Computed values

compound & space group & case & observed & method & remark & result \\
\hline
Ge2HfSnO6 & P4/mmm, tetragonal & - & - & MACE-MPA-0 (machine-learned potential) & - & ΔHf -1.7 eV atom⁻¹ \\
chalcopyrite CuAlS2 & I-42d & +2% uniaxial strain along [100], other dimensions held & - & SevenNet-l3i5 (machine-learned potential) & - & strain energy Es 2.390 meV/atom; longitudinal stress in uniaxial tension (+) or compression (−) 2.030 GPa \\
Ge2ZrSnO6 & R3m & at 9 GPa & - & PBEsol & - & lattice parameter a 5.696 angstrom; lattice constant c 13.84 angstrom; mass density 5.778 g/cm^3; average nearest-neighbor distance 1.982 angstrom; min. Sn–1NN distance 1.982 angstrom; largest Sn–ligand distance in the first coordination shell 2.102 angstrom \\
GeSnSSe & P4/mmm, tetragonal & - & - & PET-MAD-S 1.6 (machine-learned potential) & - & cell volume per atom 24 Å³ per atom \\
YAl3O6 & R3, rhombohedral & - & - & LDA & - & ΔHf -3.5 eV atom⁻¹ \\
FePd3Cu3Al & P-4m2, tetragonal & - & - & PET-OMat-S (machine-learned potential) & - & c44 71.51 GPa \\
Sb2Se & P4/nmm & - & - & LDA & - & calculated energy gap 0.0 eV \\
MnAl3O6 & R3, rhombohedral & - & - & MACE-MPA-0 (machine-learned potential) & - & cell volume per atom 9 Å³ per atom \\
NbSiP & P4/nmm, tetragonal & lattice parameters set to NbSiAs values & - & PBEsol & - & calculated energy gap 0.0 eV \\
FeAs2 & Pnnm, orthorhombic & - & volume 15.23 Å³/atom (diffraction) & PBEsol & - & cell volume per atom 15 Å³ per atom \\
LaZnPO & P4/nmm, tetragonal & biaxial ε∥ = -0.5%, (100) plane & unstrained LaZnPO (P4/nmm): band gap 1.5 eV (approximate) & HSE06@PBE & - & calculated energy gap 1.4 eV \\
Y6InC2Pb & P4/mmm, tetragonal & - & - & LDA & - & mass density 6.545 g/cm^3; average nearest-neighbor distance 2.602 angstrom; lattice parameter a 4.814 angstrom; lattice constant c 9.626 angstrom; ⟨d⟩ from the In site to its 12 NNs 3.388 angstrom \\
ZnSbAsO & P4/nmm & - & - & PBEsol & - & average DOS within approximately ±0.2 eV of the Fermi level 0.147 states/eV per atom \\
Fe2PI & P-6m2, hexagonal & - & - & PBE & - & lattice parameter a 3.571 angstrom; lattice constant c 6.331 angstrom; mass density 6.401 g/cm^3; average nearest-neighbor distance 2.415 angstrom \\
CsNiCl3 & P6_3/mmc, hexagonal & uniaxial strain ε = +1.2% along [0001] & - & r2SCAN & - & average strain perpendicular to the loading direction -0.209 % \\
ZrWSi2 & Pmmm, orthorhombic & - & - & PBEsol & - & average DOS within approximately ±0.2 eV of the Fermi level 0.554 states/eV per atom; average Fermi velocity 5.428 10⁵ m/s \\
AlB2-type VB2 & P6/mmm & - & - & WC & - & minimum optical phonon frequency ω_min at the Γ point (imaginary modes negative) 477.3 cm^-1 \\
SrPbCl4 & R-3m, rhombohedral & - & - & PBE & - & cell volume per atom 29 Å³ per atom \\
AgMnHf2F11 & C2/m & - & - & r2SCAN & - & net spin moment 0.3 Bohr magnetons per atom \\
LiInPI & R3m, rhombohedral & - & - & PBE+D3(BJ) & - & cell volume per atom 24 Å³ per atom \\
Li4YTaO6 & C2, monoclinic & uniaxial strain ε = +0.8% along [100] & - & PBE & - & conduction-band effective mass 0.85 m_0 \\
anatase (TiO2) & - & - & band gap 3.2 eV (anatase, bulk value) & PBE0 & - & calculated energy gap 4.4 eV \\
CdCoF4 & Cmmm, orthorhombic & NSP calculation & - & PBEsol & - & lattice parameter a 6.790 angstrom; b 6.810 angstrom; lattice constant c 3.285 angstrom; mass density 5.407 g/cm^3; average nearest-neighbor distance 1.987 angstrom \\
Hf2TiS6 & P-3m1, trigonal & biaxial ε∥ = -0.8%, (0001) plane & - & PBE+D3(BJ) & - & εzz (z normal to the (0001) plane) 0.287 % \\
NiAs-type PtSn & - & uniaxial strain ε = +1% along [1-100] & - & MACE-MPA-0 (machine-learned potential) & - & strain energy Es 0.495 meV/atom; longitudinal stress in uniaxial tension (+) or compression (−) 0.761 GPa \\
Ti & Im-3m & - & volume 17.68 Å³/atom (298 K, diffraction) & SCAN & - & cell volume per atom 17 Å³ per atom \\
Ta5V2C6Si & R3m, rhombohedral & biaxial ε∥ = +1%, (0001) plane & - & r2SCAN & - & calculated energy gap 0.0 eV \\
PdCoSi & Pm, monoclinic & - & - & PBE & doubtful & average DOS within approximately ±0.4 eV of the Fermi level 0.684 states/eV per atom \\
PbCd3Se4 & Cm & +2.4% biaxial strain in the (100) plane & - & LDA & doubtful & strain energy Es 6.330 meV/atom \\
rutile VO2 & - & biaxial ε∥ = +1.2%, (001) plane & - & rev-vdW-DF2 & - & net spin moment 0.3 Bohr magnetons per atom \\
HfSTe & - & sheet, +1.2% biaxial strain in its plane & - & LDA & - & average DOS within approximately ±0.2 eV of the Fermi level 0.169 states/eV per atom \\
PdCo3Si2 & P-3m1, trigonal & pressure: 3 GPa & - & PBEsol & - & net spin moment 0.2 Bohr magnetons per atom \\